At the revPBE level, cubic PtZn (No. 221) shows a volume per atom of 14.9 Å³/atom. When PtZn (P4/mmm) is measured, the volume is 14.40 Å³/atom (diffraction).
According to SevenNet-0 (machine-learned potential), cuprite-type argentous oxide (at 6 GPa) has a volume per atom of 17.4 Å³/atom. When Ag2O (Pn-3m) at ambient pressure is measured, the volume is 17.50 Å³/atom (diffraction).
At the GFN1-xTB (tight binding) level, zinc-blende aluminum monophosphide shows a volume per atom of 21.5 Å³/atom.
According to DFT-PBEsol, hexagonal PtCu (No. 187) has a volume per atom of 13.5 Å³/atom.
At the DFT (LDA) level, GeSi5 (I-4m2) shows a volume per atom of 19.9 Å³/atom.
At the DFT-r2SCAN level, trigonal vanadium hemicarbide (V₂C) (No. 164) shows a volume per atom of 10.8 Å³/atom. When V2C (Pbcn) is measured, the volume is 10.99 Å³/atom (diffraction).
According to DFT-PBE, rock-salt LaTe (Fm-3m) has a volume per atom of 34.1 Å³/atom. As measured, LaTe (Fm-3m) has a volume of 33.22 Å³/atom (diffraction).
According to DFT-PBEsol, cubic gold (Au) (No. 225) (at 3 GPa) has a volume per atom of 16.7 Å³/atom. In experiments on Au (Fm-3m) at ambient pressure, the volume is 16.96 Å³/atom (diffraction).
At the DFT (LDA) level, rock-salt NaCl (Fm-3m) (+0.75% biaxial strain in the (001) plane) shows a volume per atom of 20.9 Å³/atom. Experimentally, unstrained NaCl (Fm-3m) has a volume of 22.19 Å³/atom (diffraction).
According to DFT-PBEsol, rock-salt yttrium monosulphide has a volume per atom of 20.3 Å³/atom. Measurements on it find a volume of 20.65 Å³/atom (diffraction).
At the DFT-PBE level, rhombohedral ordered AlP₀.₇₅As₀.₂₅ (No. 160) shows a volume per atom of 21.6 Å³/atom.
According to DFT-PBEsol, tetragonal VTi₂C₂N (No. 107) has a volume per atom of 9.3 Å³/atom.
At the DFT-PBEsol level, rhombohedral ordered RbO₃I₀.₅Br₀.₅ (No. 160) shows a volume per atom of 17.9 Å³/atom.
At the LAK level, B2 rhodium aluminide shows a volume per atom of 13.6 Å³/atom.
According to DFT-PBEsol, rhombohedral zinc silicon nitride (ZnSiN₂) (No. 166) (under biaxial strain of -1% in the (112̄0) plane) has a volume per atom of 8.4 Å³/atom.
At the PET-OMAD-S (machine-learned potential) level, B1 strontium monoselenide shows a volume per atom of 29.8 Å³/atom. Measurements on SrSe (Fm-3m) find a volume of 30.23 Å³/atom (diffraction).